First-principles data

Crystal & Space group & System & Theory & Remark & Result & observed \\
\hline
Al3 In1 Mg2 O8 & R-3m & - & PET-OMat-S (machine-learned potential) & without LO-TO splitting & highest optical phonon frequency at Γ 677 cm⁻¹ & - \\
Au1 In1 Li1 Sc1 & F-43m & - & r2SCAN & - & direction-averaged lattice contribution to the thermal conductivity at room temperature 5.162 W/(m K); mean κ$_{lat}$ of the monoisotopic crystal at room temperature 5.225 W/(m K) & - \\
Cd5 S1 Se3 Te1 & R3m & under 8 GPa & PBEsol & without LO-TO splitting & highest optical phonon frequency at Γ 316 cm⁻¹ & - \\
Al1 B1 N4 Sc2 & P3m1 & - & HSE06 & - & lowest Γ-point phonon frequency excluding acoustic modes (imaginary reported as negative) -203.3 cm⁻¹ & - \\
Al1 Nb1 Ru3 Ti1 & Amm2 & - & HSE06 & - & D(E) averaged from about 0.2 eV below to about 0.2 eV above E$_{F}$ 0.116 states/eV per atom & - \\
Hf1 Pt1 S4 & P-3m1 & under biaxial strain of +2% in the (0001) plane, other dimensions fixed & HSE06+D3 & without LO-TO splitting & highest optical phonon frequency at Γ 345 cm⁻¹ & - \\
As3 Ga5 P1 Sb1 & Imm2 & - & optPBE-vdW & - & volume 24.6 Å³/atom & - \\
Co1 Ni5 & P4/mmm & - & EAM (force field) & without LO-TO splitting & highest optical phonon frequency at Γ 319 cm⁻¹ & - \\
Ba1 Ca1 S2 Se2 Sr2 & P2/m & - & r2SCAN+D3(BJ)-ATM & doubtful & electron effective mass m* 0.41 m₀ & - \\
Ge6 S1 Se2 Te3 & C2 & - & optB86b-vdW & doubtful: the gap is so narrow that the bands may be crossed or inverted & calculated direct gap E$_{g}$,dir 0.115 eV & - \\
As3 P1 Se6 & Pm & - & rVV10 & - & volume 24.5 Å³/atom & - \\
As1 Co2 La1 Si1 & I4mm & - & PET-OMat-S (machine-learned potential) & - & Voigt–Reuss–Hill shear modulus 63.94 GPa; Hill-averaged Young's modulus 160.5 GPa; second-order elastic constant C$_{11}$ 203.6 GPa; second-order elastic constant C$_{12}$ 58.99 GPa; second-order elastic constant C$_{13}$ 82.47 GPa; second-order elastic constant C$_{33}$ 136.4 GPa & - \\
Ca1 N2 Zr1 & R-3m & under 3 GPa & LC-ωPBE & - & calculated direct gap E$_{g}$,dir 7.237 eV & - \\
ZrTi2TaN4 & R3m & - & rSCAN & - & D(E) averaged from about 0.2 eV below to about 0.2 eV above E$_{F}$ 0.391 states/eV per atom & - \\
In1 O2 Y1 & R-3m & - & SCAN & doubtful: it includes the strain energy of another functional's geometry & heat of formation -1.87 eV atom⁻¹ & - \\
ZrRuNiZn & Pmmm & - & optPBE-vdW & - & volume 15.0 Å³/atom & - \\
berndtite (SnS$_{2}$) & P-3m1 & - & rVV10 & - & lowest Γ-point phonon frequency excluding acoustic modes (imaginary reported as negative) 183.0 cm⁻¹; in-plane (⊥ c) lattice thermal conductivity at room temperature 10.56 W/(m K) & SnS2 (P-3m1): thermal conductivity 3.45 W/(m K) (nanostructure, 16 nm, in the basal plane, 295 K, microfabricated thermoelectric measurement platform) \\
Ti1 V3 & P4/mmm & - & r2SCAN & - & ρ$_{calc}$ 5.878 g/cm³; mean nearest-neighbor separation 2.641 Å; unit cell dimension a 4.315 Å; c-axis length 3.045 Å; mean distance between the vanadium site and the 8 closest atoms 2.641 Å & - \\
Ca3 Pb1 Se6 Sn2 & C2/m & - & MS-PBEl & - & mixing energy relative to CaPbSe$_{2}$ and CaSnSe$_{2}$ in the P4/mmm structure 0.702 meV/atom & - \\
GaAlSb2 & R3m & at 2 GPa & HSE12s & - & calculated direct gap E$_{g}$,dir 1.187 eV & - \\
Cd4 Hg4 S7 Se1 & P3m1 & - & r2SCAN & - & electron effective mass m* 0.06 m₀ & - \\
Cd1 Mg3 O4 & Imm2 & in the Mg$_{3}$ZnO$_{4}$ lattice & SCAN & - & calculated direct gap E$_{g}$,dir 2.841 eV & - \\
Cs2CdBr & Cmcm & - & HSE06 & - & volume 54.8 Å³/atom & - \\
Ag2 Hf1 Zn1 & Fm-3m & - & LDA & - & D(E) averaged from about 0.2 eV below to about 0.2 eV above E$_{F}$ 0.373 states/eV per atom; mean Fermi speed 6.206 10⁵ m/s & - \\
Al3 As2 P1 & I4/mmm & - & PBEsol & - & compression modulus 95 GPa & - \\
Ag2 Pd2 Zn1 & I4/mmm & - & HSE06 & without LO-TO splitting & highest optical phonon frequency at Γ 208 cm⁻¹ & - \\
Pt1 S4 Se2 Ta2 & C2/m & - & r2SCAN+D3(BJ) & without LO-TO splitting & highest optical phonon frequency at Γ 377 cm⁻¹ & - \\
TaNb3As2P2 & Cm & - & r2SCAN & - & volume 16.7 Å³/atom & - \\
In2 O6 Ti1 Zn1 & R3 & -4.5% strain along the [0001] axis, no transverse cell relaxation & r2SCAN & - & lowest Γ-point phonon frequency excluding acoustic modes (imaginary reported as negative) 130.4 cm⁻¹; mean electronic dielectric constant ε$_{∞}$ 4.924; n$_{∞}$ (orientational average) 2.219; extraordinary minus ordinary refractive index -0.136 & - \\
Hf1 Ni6 Ta1 & P-6m2 & - & PET-OMat-S (machine-learned potential) & - & volume 12.5 Å³/atom & - \\
MoP & P-6m2 & - & SCAN+rVV10 & - & D(E) averaged from about 0.4 eV below to about 0.4 eV above E$_{F}$ 0.376 states/eV per atom & - \\
Cl1 F3 Pt2 Te2 & P1 & - & rVV10 & - & unit cell dimension a 3.929 Å; b 6.565 Å; c-axis length 6.737 Å; ρ$_{calc}$ 7.411 g/cm³; mean nearest-neighbor separation 2.186 Å & - \\